{"formula": "Al3As2Sb", "sg": "P-3m1", "xc": "HSE", "calculated bandgap [eV]": 0.00}
{"formula": "ordered MgTiIrIn0.5Al0.5", "sg": "P-4m2", "case": "(001) in-plane biaxial strain of +0.5%", "xc": "HSE", "calculated bandgap [eV]": 1.26}
{"formula": "Mg2PbZnS4", "sg": "P3m1", "xc": "r²SCAN", "mean atomic volume [Å3/atom]": 24.4}
{"formula": "Cr2ZnGa", "sg": "I4/mmm", "xc": "GGA-PBEsol", "remark": "doubtful", "N(E) within ~0.4 eV of EF [states/eV per atom]": 0.761, "polycrystalline shear modulus in the Voigt-Reuss-Hill approximation [GPa]": 42.01, "E_Hill [GPa]": 110.8, "highest zone-center phonon frequency of the computed cell [cm⁻¹]": 302.7, "maximum site-projected spin moment [μB]": 1.312, "Voigt-Reuss-Hill Poisson ratio ν_VRH": 0.319}
{"formula": "Nb3B4", "sg": "Immm", "case": "ε_biax = +2% in the (100) plane, all other strains zero", "lab value": "unstrained Nb3B4 (Immm): band gap 0 eV (metallic, no gap)", "xc": "HSE12s", "calculated bandgap [eV]": 0.00}
{"formula": "bismuth oxyselenide (Bi2O2Se)", "sg": "I4/mmm", "case": "uniaxial [100] strain of -1.5%", "lab value": "unstrained Bi2O2Se (I4/mmm): hole mass 0.3 m_e (single crystal, transverse, ARPES)", "xc": "LAK", "harmonic mean of the directional hole effective masses [m₀]": 0.550, "strain energy [meV per atom]": 1.806, "σ_uniaxial (tensile > 0) [GPa]": -1.888}
{"formula": "InYAl2N4", "sg": "P3m1", "case": "(0001) in-plane biaxial strain of -1.5%", "xc": "PET-OMat-S (machine-learned potential)", "strain energy [meV per atom]": 4.748, "mean biaxial stress (tension positive) [GPa]": -3.792}
{"formula": "La2NiCu", "sg": "Amm2", "xc": "HSE", "remark": "doubtful: it includes the strain energy of another functional's geometry", "E_form [eV per atom]": -0.24}
{"formula": "RuCoNiAl3", "sg": "P-3m1", "case": "P-3m1 ordering, 100% unlike pairs", "xc": "SevenNet-l3i5 (machine-learned potential)", "aggregate shear-wave velocity VS [km s⁻¹]": 3.064, "Debye temperature from elastic constants [K]": 443.0}
{"formula": "rhombohedral perovskite potassium niobate", "lab value": "KNbO3 (P4mm): volume 12.98 Å³/atom (diffraction)", "xc": "vdW-DF-cx", "mean atomic volume [Å3/atom]": 13.2}
{"formula": "Pt5Ni4Cu", "sg": "P4/mmm", "xc": "r2SCAN+rVV10", "N(E) within ~0.2 eV of EF [states/eV per atom]": 0.871, "spin polarization near the Fermi level [%]": -56.19, "maximum site-projected spin moment [μB]": 0.968}
{"formula": "In2PbFeCl6", "sg": "R-3", "case": "ε = -2.4% along [11-20], all other strain components zero", "xc": "AM05", "N(E) within ~0.2 eV of EF [states/eV per atom]": 0.744, "spin polarization near the Fermi level [%]": -100, "maximum site-projected spin moment [μB]": 3.445}